DFT results

monoclinic HfCl4 (hafnium tetrachloride) in P2/c, +2% uniaxial strain along [100]; DFT-LDA; mean atomic volume: 24 Å^3/atom; vs experiment: unstrained HfCl4 (P2/c): volume 27.35 Å³/atom (diffraction)